Benchmark for Lu5Ir4Si10 (P4/mbm)

### Band gap
| source | value | notes |
|---|---|---|
| measured | 0 eV | a metal, no gap |
| r²SCAN | 0.00 eV | calculated |